DFT results

Formula & Space group & measured & Functional & Computed band gap [eV] \\
\hline
Na2SrGeS4 & R3c & band gap = 3.8 eV (powder, optical absorption edge) & PBE0 & 4.5 \\
calcium tin oxide CaSnO$_{3}$ & Pnma & optical gap = 4.44 eV (perovskite) & r2SCAN+D3 & 3.3 \\